[DFT-PBEsol] ordered CaAuAs₀.₅P₀.₅ [No. 156], shear strain of +5.4% between the [0001] and [11-20] directions: mean nearest-neighbor separation = 2.681 Å, d_min(Ca–first shell) = 3.062 Å, longest Ca bond length in the first coordination shell = 3.285 Å
[DFT-PBEsol] ZrPdAuZn [No. 216]: incompressibility = 156 GPa
[r2SCAN+SOC] ZrAl3-type Pd₃In: DOS within ~0.2 eV of EF = 0.302 states/eV per atom
[DFT-r2SCAN] titanite-type CaGe₂O₅ [No. 15], biaxial ε∥ = +1%, (001) plane: ε(0) = 11.4 [observed: unstrained CaGe2O5 (phase not stated): static permittivity 10.9 (ceramic, at 10 GHz)]
[DFT-r2SCAN] ordered Cd₀.₂₅Zn₀.₂₅Hg₀.₅S₀.₂₅Te₀.₇₅ [No. 38], biaxial ε∥ = -2.4%, (001) plane (remark: without LO-TO splitting): top zone-centre optical mode = 235 cm-1
[DD-RSH-CAM+SOC] ordered In₀.₅Ga₀.₂₅Al₀.₂₅Te [No. 5]: calculated minimum direct band gap = 1.204 eV
[rSCAN] Ni₂AuGa [No. 123] (remark: doubtful: the average over energy may be far from the value at the Fermi level itself, and can even change the other way): DOS within ~0.2 eV of EF = 0.439 states/eV per atom
[DFT (LDA)] Cu₂TiTe₃ [No. 44]: calculated electronic band gap = 0.15 eV
[DSH] KMgCuSe₂ [No. 13]: calculated minimum direct band gap = 4.433 eV
[DFT-PBEsol] Cs₂H₂FCl₃ [No. 42], +2.4% [100] uniaxial strain, lateral dimensions fixed: total energy per atom referenced to zero strain = 0.906 meV/atom, uniaxial stress σ (positive in tension) = 0.439 GPa
[DFT-HSE06] Co₃ZnC [No. 221] (remark: doubtful): lowest optical-branch frequency at the BZ center (negative for an imaginary mode) = 158.4 cm-1
[DFT-PBEsol] FrRb₂I₂Br [No. 8]: lowest optical-branch frequency at the BZ center (negative for an imaginary mode) = 22.29 cm-1, average high-frequency dielectric constant = 2.849, mean long-wavelength refractive index = 1.688
[LDA+SOC] SiSSe [No. 12], (001)-plane biaxial strain: -4.5%, cell clamped out of plane: calculated electronic band gap = 2.03 eV
[N12] Ba2CaSe3 [P-3m1]: incompressibility = 41 GPa
[PET-MAD-S 1.6 (machine-learned potential)] ordered Cs₀.₅Rb₀.₅MgAs [No. 99] (remark: without LO-TO splitting): top zone-centre optical mode = 282 cm-1
[DFT-r2SCAN] ZrSiC2 [P3m1], -2.4% biaxial strain in the (0001) plane: cell parameter a = 3.297 Å, lattice constant c = 5.530 Å, calculated density = 4.571 g/cc, mean nearest-neighbor separation = 1.946 Å, d_min(Si–first shell) = 1.859 Å, longest Si bond length in the first coordination shell = 1.976 Å
[G0W0+BSE] NaCl-type magnesium selenide, shear strain of +5.4% between the [110] and [001] directions: refractive index at λ = 589 nm from the Bethe–Salpeter equation = 2.693 [observed: unstrained MgSe (rock salt, Fm-3m): refractive index 2.44 (at 589 nm)]
[DFT-PBEsol] AuGeTaO₅ [No. 15], lattice parameters set to AgGeTaO₅ values (remark: without LO-TO splitting): top zone-centre optical mode = 902 cm-1
[DFT (LDA)] Be2Au [Fd-3m]: average volume per atom = 10.5 Å³/atom
[r2SCAN+D3(BJ)] calcium carbonate [No. 44]: average volume per atom = 11.7 Å³/atom [observed: CaCO3 (R-3c): volume 12.20 Å³/atom (diffraction)]
[PET-MAD-S 1.6 (machine-learned potential)] Pb₃SeTe₂ [No. 71]: average volume per atom = 33.3 Å³/atom
[PET-OMAD-S (machine-learned potential)] GaInS2 [R3m]: incompressibility = 49 GPa
[DFT-r2SCAN] TiVGe [No. 46]: average volume per atom = 15.0 Å³/atom
[DFT-PBEsol] GeSSe [I212121] (remark: without LO-TO splitting): top zone-centre optical mode = 377 cm-1